{"formula": "SnZnCuAgTe4", "sg": "No. 82", "case": "temperature: 300", "xc": "r²SCAN", "maximum directional lattice thermal conductivity at 300 K from the Boltzmann transport equation with r2SCAN [W m-1 K-1]": 3.58, "lattice contribution to the thermal conductivity at 300 K (directional average, single isotope per element, r2SCAN + BTE) [W m-1 K-1]": 3.48, "Γ_4ph/Γ_total of heat-carrying phonons (r2SCAN, 300 K) [%]": 19.7, "phonon MFP at 50% of cumulative κL at 300 K from the Boltzmann transport equation with r2SCAN [nm]": 100.6, "aa component of the lattice thermal conductivity tensor at 300 K (BTE with r2SCAN force constants) [W m-1 K-1]": 3.58, "b-axis lattice thermal conductivity at 300 K from the Boltzmann transport equation with r2SCAN [W m-1 K-1]": 3.58}
{"formula": "In2S3", "sg": "R-3c", "xc": "r²SCAN+rVV10", "maximum directional lattice thermal conductivity at 300 K from the Boltzmann transport equation with r2SCAN [W m-1 K-1]": 4.79}
{"formula": "GaIn2Cu3Se6", "sg": "No. 5", "xc": "r²SCAN", "maximum directional lattice thermal conductivity at 300 K from the Boltzmann transport equation with r2SCAN [W m-1 K-1]": 5.76}
{"formula": "Pb3BaTe4", "sg": "No. 166", "case": "temperature: 300", "xc": "r²SCAN+rVV10", "maximum directional lattice thermal conductivity at 300 K from the Boltzmann transport equation with r2SCAN [W m-1 K-1]": 0.85, "lattice contribution to the thermal conductivity at 300 K (directional average, single isotope per element, r2SCAN + BTE) [W m-1 K-1]": 0.84, "fractional four-phonon contribution to the inverse lifetime of heat-carrying phonons at 300 K from Boltzmann transport theory at the r2SCAN level [%]": 15.2, "phonon MFP at 50% of cumulative κL at 300 K from the Boltzmann transport equation with r2SCAN [nm]": 9.0, "aa component of the lattice thermal conductivity tensor at 300 K (BTE with r2SCAN force constants) [W m-1 K-1]": 0.85, "b-axis lattice thermal conductivity at 300 K from the Boltzmann transport equation with r2SCAN [W m-1 K-1]": 0.85}
{"formula": "SrLa2WO7", "sg": "P21/c", "xc": "r²SCAN", "maximum directional lattice thermal conductivity at 300 K from the Boltzmann transport equation with r2SCAN [W m-1 K-1]": 2.60}
{"formula": "chalcopyrite GaAgTe2", "xc": "r²SCAN+rVV10", "maximum directional lattice thermal conductivity at 300 K from the Boltzmann transport equation with r2SCAN [W m-1 K-1]": 1.59}
{"formula": "BeCd3Te4", "sg": "No. 215", "case": "temperature: 300", "xc": "r²SCAN", "maximum directional lattice thermal conductivity at 300 K from the Boltzmann transport equation with r2SCAN [W m-1 K-1]": 4.69, "lattice contribution to the thermal conductivity at 300 K (directional average, single isotope per element, r2SCAN + BTE) [W m-1 K-1]": 4.80, "fractional four-phonon contribution to the inverse lifetime of heat-carrying phonons at 300 K from Boltzmann transport theory at the r2SCAN level [%]": 21.1, "phonon MFP at 50% of cumulative κL at 300 K from the Boltzmann transport equation with r2SCAN [nm]": 77.1, "aa component of the lattice thermal conductivity tensor at 300 K (BTE with r2SCAN force constants) [W m-1 K-1]": 4.69, "b-axis lattice thermal conductivity at 300 K from the Boltzmann transport equation with r2SCAN [W m-1 K-1]": 4.69}
{"formula": "Ta2Bi4O11", "sg": "No. 2", "xc": "r²SCAN", "maximum directional lattice thermal conductivity at 300 K from the Boltzmann transport equation with r2SCAN [W m-1 K-1]": 1.93}
{"formula": "MgCdSe2", "sg": "P-4m2", "xc": "r²SCAN", "maximum directional lattice thermal conductivity at 300 K from the Boltzmann transport equation with r2SCAN [W m-1 K-1]": 8.09}
{"formula": "GaY3S6", "sg": "No. 36", "xc": "r²SCAN", "maximum directional lattice thermal conductivity at 300 K from the Boltzmann transport equation with r2SCAN [W m-1 K-1]": 4.03}
{"formula": "Y2O4", "sg": "No. 12", "xc": "r²SCAN", "maximum directional lattice thermal conductivity at 300 K from the Boltzmann transport equation with r2SCAN [W m-1 K-1]": 18.69}
{"formula": "ordered Sn0.5Ge0.5Se", "sg": "No. 26", "xc": "r²SCAN+rVV10", "maximum directional lattice thermal conductivity at 300 K from the Boltzmann transport equation with r2SCAN [W m-1 K-1]": 3.40}
{"formula": "Ca2GeO4", "sg": "No. 62", "xc": "r²SCAN+rVV10", "maximum directional lattice thermal conductivity at 300 K from the Boltzmann transport equation with r2SCAN [W m-1 K-1]": 8.76, "ΔκL/κL from natural to isotopically pure composition (r2SCAN+vdW, 300 K) [%]": 2.04}
{"formula": "BaCaMgP2", "sg": "Cmc21", "xc": "r²SCAN+rVV10", "maximum directional lattice thermal conductivity at 300 K from the Boltzmann transport equation with r2SCAN [W m-1 K-1]": 3.81}
{"formula": "ordered Hg0.5Cd0.5S", "sg": "No. 156", "xc": "r²SCAN", "maximum directional lattice thermal conductivity at 300 K from the Boltzmann transport equation with r2SCAN [W m-1 K-1]": 2.03}
{"formula": "Ag2ZnSnS4", "sg": "I-42m", "xc": "r²SCAN", "maximum directional lattice thermal conductivity at 300 K from the Boltzmann transport equation with r2SCAN [W m-1 K-1]": 1.60}
{"formula": "Mg2SnSiN4", "sg": "I-42m", "xc": "r²SCAN", "maximum directional lattice thermal conductivity at 300 K from the Boltzmann transport equation with r2SCAN [W m-1 K-1]": 53.05}
{"formula": "AlZn2NaS4", "sg": "No. 31", "case": "temperature: 300", "xc": "r²SCAN+rVV10", "maximum directional lattice thermal conductivity at 300 K from the Boltzmann transport equation with r2SCAN [W m-1 K-1]": 5.17, "lattice contribution to the thermal conductivity at 300 K (directional average, single isotope per element, r2SCAN + BTE) [W m-1 K-1]": 4.44, "fractional four-phonon contribution to the inverse lifetime of heat-carrying phonons at 300 K from Boltzmann transport theory at the r2SCAN level [%]": 12.3, "phonon MFP at 50% of cumulative κL at 300 K from the Boltzmann transport equation with r2SCAN [nm]": 86.2, "aa component of the lattice thermal conductivity tensor at 300 K (BTE with r2SCAN force constants) [W m-1 K-1]": 5.17, "b-axis lattice thermal conductivity at 300 K from the Boltzmann transport equation with r2SCAN [W m-1 K-1]": 3.62}
{"formula": "chalcopyrite GaCuTe2", "case": "temperature: 300", "experimental value": "thermal conductivity = 8 W/(m K) (polycrystal, 295 K, laser flash with Dulong-Petit heat capacity)", "xc": "r²SCAN", "maximum directional lattice thermal conductivity at 300 K from the Boltzmann transport equation with r2SCAN [W m-1 K-1]": 11.85, "lattice contribution to the thermal conductivity at 300 K (directional average, single isotope per element, r2SCAN + BTE) [W m-1 K-1]": 12.08, "fractional four-phonon contribution to the inverse lifetime of heat-carrying phonons at 300 K from Boltzmann transport theory at the r2SCAN level [%]": 14.8, "phonon MFP at 50% of cumulative κL at 300 K from the Boltzmann transport equation with r2SCAN [nm]": 174.7, "aa component of the lattice thermal conductivity tensor at 300 K (BTE with r2SCAN force constants) [W m-1 K-1]": 11.85, "b-axis lattice thermal conductivity at 300 K from the Boltzmann transport equation with r2SCAN [W m-1 K-1]": 11.85}
{"formula": "Sr2PbO4-type SnCd2O4", "xc": "r²SCAN", "maximum directional lattice thermal conductivity at 300 K from the Boltzmann transport equation with r2SCAN [W m-1 K-1]": 9.54}
{"formula": "Cd4BeSe5", "sg": "I-4", "xc": "r²SCAN+rVV10", "maximum directional lattice thermal conductivity at 300 K from the Boltzmann transport equation with r2SCAN [W m-1 K-1]": 4.14}
{"formula": "Sc2TeSe2", "sg": "No. 71", "xc": "r²SCAN", "maximum directional lattice thermal conductivity at 300 K from the Boltzmann transport equation with r2SCAN [W m-1 K-1]": 7.20}
{"formula": "Sn3Zn2O8", "sg": "No. 12", "xc": "r²SCAN", "maximum directional lattice thermal conductivity at 300 K from the Boltzmann transport equation with r2SCAN [W m-1 K-1]": 24.01}
{"formula": "LaSeF", "sg": "No. 194", "xc": "r²SCAN", "maximum directional lattice thermal conductivity at 300 K from the Boltzmann transport equation with r2SCAN [W m-1 K-1]": 5.31}